{"formula": "Sb2AsNF", "sg": "C2/m", "xc": "revPBE+D3(BJ)", "atomic volume [Å³/atom]": 18.9}
{"formula": "HfZrN2Cl2", "sg": "R3m", "xc": "PET-MAD-S 1.6+D3(BJ) (machine-learned potential)", "atomic volume [Å³/atom]": 17.2}
{"formula": "SrCoNiAs2", "sg": "I-4m2", "xc": "PBE", "atomic volume [Å³/atom]": 18.5}
{"formula": "rock-salt lanthanum antimonide", "xc": "PBE", "atomic volume [Å³/atom]": 35.1, "observed": "volume 33.93 Å³/atom (diffraction)"}
{"formula": "LaNi2SiGe", "sg": "Fmm2", "xc": "PET-OMat-S (machine-learned potential)", "atomic volume [Å³/atom]": 16.9}
{"formula": "calcium bromide chloride", "sg": "P2/m", "xc": "r2SCAN", "atomic volume [Å³/atom]": 31.0}
{"formula": "TiMoN2", "sg": "P-3m1", "xc": "PET-OMat-S (machine-learned potential)", "atomic volume [Å³/atom]": 9.9}
{"formula": "Ni2Si", "sg": "P-62m", "xc": "MACE-MPA-0 (machine-learned potential)", "atomic volume [Å³/atom]": 11.0, "observed": "Ni2Si (P63/mmc): volume 10.51 Å³/atom (diffraction)"}
{"formula": "Sn3Ge2", "sg": "P4/mbm", "xc": "PBE", "atomic volume [Å³/atom]": 24.5}
{"formula": "LuFeNiB2C", "sg": "I-4m2", "xc": "LDA", "atomic volume [Å³/atom]": 10.0}
{"formula": "Pd6Si2Ge", "sg": "P-6", "xc": "MACE-MPA-0 (machine-learned potential)", "atomic volume [Å³/atom]": 14.8}
{"formula": "AlInO3", "sg": "P6_3/mmc", "xc": "r2SCAN", "atomic volume [Å³/atom]": 10.9}